SiC (carborundum) (space group P3m1) by GGA-PBE -> hole effective mass (harmonic mean over directions) 0.560 m_0 [lab value: SiC (phase not stated): hole mass 1 m_e]
Y2HfZrO7 (space group Cm), on the lattice of Y2HfGeO7 by PW91 (remark: doubtful) -> hole effective mass (harmonic mean over directions) 1.859 m_0
Cd5S3Te2 (space group I-4m2) by GGA-PBE (remark: doubtful) -> hole effective mass (harmonic mean over directions) 0.183 m_0
MgInAlO4 (space group R3m), -2.4% uniaxial strain along [0001] by GGA-PBEsol -> hole effective mass (harmonic mean over directions) 2.774 m_0, energy relative to the unstrained structure 4.280 meV atom⁻¹, tension-positive uniaxial stress -4.899 GPa
InYAl4N6 (space group P3m1) by GGA-PBEsol -> hole effective mass (harmonic mean over directions) 0.780 m_0
SrAl2TiO6 (space group P4/mmm), on the lattice of SrAl2ZrO6 by PBE+U -> hole effective mass (harmonic mean over directions) 0.690 m_0
sodalite-type C4A3, -1% biaxial strain in the (001) plane by GGA-PBE (remark: doubtful) -> hole effective mass (harmonic mean over directions) 6.088 m_0
brucite MgH2O2 (space group P-3m1) by rev-vdW-DF2 -> hole effective mass (harmonic mean over directions) 1.292 m_0, G_VRH 42.36 GPa, VRH-averaged elastic modulus E 101.2 GPa, second-order elastic constant C11 166.2 GPa, second-order elastic constant C12 46.44 GPa [lab value: shear modulus 33.4 GPa (Brillouin elastic constants), C11 156.7 GPa (brucite, trigonal, single crystal, 300 K, Brillouin scattering), C12 44.4 GPa (brucite (CdI2-type, trigonal), single crystal, 300 K, Brillouin spectroscopy)]
H2CdGeO4 (space group Pm), -3% biaxial strain in the (001) plane by PBE+D3(BJ) -> hole effective mass (harmonic mean over directions) 1.481 m_0
TaNbN2 (space group Imm2) by PW91 -> hole effective mass (harmonic mean over directions) 0.157 m_0
Ba2ZrTiO6 (space group P4/mmm), +2.25% shear strain between [001] and [100] by GGA-PBEsol (remark: doubtful) -> hole effective mass (harmonic mean over directions) 1.266 m_0
HfGePbO6 (space group P2) by LAK (remark: doubtful) -> hole effective mass (harmonic mean over directions) 4.281 m_0
CuZn2GaS4 (space group I-42m), +1% uniaxial strain along [001] by PBE+D3(BJ) -> hole effective mass (harmonic mean over directions) 0.442 m_0
Sc2InAl2N5 (space group C2/c) by GGA-PBE -> hole effective mass (harmonic mean over directions) 0.518 m_0
Zn2Cd3Sn3O8 (space group C2) by r2SCAN meta-GGA -> hole effective mass (harmonic mean over directions) 0.878 m_0
InAl2N3 (space group Cmc21), +1% biaxial strain in the (001) plane by GLLB-SC -> hole effective mass (harmonic mean over directions) 0.736 m_0
Li2ZnO2 (space group P2_1/c) by mBJ (remark: doubtful) -> hole effective mass (harmonic mean over directions) 1.944 m_0
Mg2WGeO6 (space group R3) by r2SCAN meta-GGA -> hole effective mass (harmonic mean over directions) 1.664 m_0
wurtzite cadmium(II) telluride by r2SCAN meta-GGA -> hole effective mass (harmonic mean over directions) 0.253 m_0 [lab value: CdTe (F-43m): hole mass 0.63 m_e]
LiPb2ReO6 (space group Fm-3m) by GGA-PBEsol -> hole effective mass (harmonic mean over directions) 0.449 m_0
thortveitite-type YPS, +3% uniaxial strain along [001], other dimensions held by GGA-PBEsol -> hole effective mass (harmonic mean over directions) 2.924 m_0, energy relative to the unstrained structure 6.450 meV atom⁻¹, tension-positive uniaxial stress 5.659 GPa
SnSi7C8 (space group R3m) by GGA-PBE -> hole effective mass (harmonic mean over directions) 0.615 m_0
Ga3AlAs3Sb (space group Cm), +1.6% uniaxial strain along [001], other dimensions held by r2SCAN meta-GGA -> hole effective mass (harmonic mean over directions) 0.121 m_0, energy relative to the unstrained structure 2.403 meV atom⁻¹, tension-positive uniaxial stress 2.045 GPa
HfGeO4 (hafnium germanate) (space group Cmmm) by GGA-PBE -> hole effective mass (harmonic mean over directions) 1.713 m_0, G_VRH 108.4 GPa, VRH-averaged elastic modulus E 275.1 GPa, Poisson's ratio ν_H in the Hill approximation 0.269, speed of sound (longitudinal, polycrystalline) 6.660 km/s
HfSiO4 (hafnium(IV) silicate) (space group R-3m) by GGA-PBEsol -> hole effective mass (harmonic mean over directions) 0.927 m_0
Al8As7Sb (space group Pm), -1.2% uniaxial strain along [010] by GGA-PBEsol -> hole effective mass (harmonic mean over directions) 0.287 m_0, energy relative to the unstrained structure 1.084 meV atom⁻¹, tension-positive uniaxial stress -1.220 GPa
W3MoS8 (space group Imm2), -2% biaxial strain in the (010) plane by GGA-PBE -> hole effective mass (harmonic mean over directions) 0.735 m_0
diamond (carbon), -0.5% biaxial strain in the (001) plane by GFN1-xTB (tight binding) -> hole effective mass (harmonic mean over directions) 0.422 m_0, energy relative to the unstrained structure 1.056 meV atom⁻¹, average in-plane stress (tensile positive) -6.105 GPa [lab value: unstrained C (diamond, Fd-3m): hole mass 0.75 m_e (Hall effective mass)]
PbGe3SeSTe2 (space group Pm) by GGA-PBE (remark: doubtful) -> hole effective mass (harmonic mean over directions) 0.394 m_0
alpha-gallium sesquioxide (space group R-3c), -2.4% uniaxial strain along [11-20] by vdW-DF-cx (remark: doubtful) -> hole effective mass (harmonic mean over directions) 1.287 m_0
orthorhombic strontium tin oxide (space group Pnma), +2% uniaxial strain along [010] by GGA-PBE -> hole effective mass (harmonic mean over directions) 2.132 m_0, energy relative to the unstrained structure 2.890 meV atom⁻¹, tension-positive uniaxial stress 3.411 GPa
Sr2BiNbO6 (space group Pmm2) by GGA-PBEsol (remark: doubtful) -> hole effective mass (harmonic mean over directions) 1.148 m_0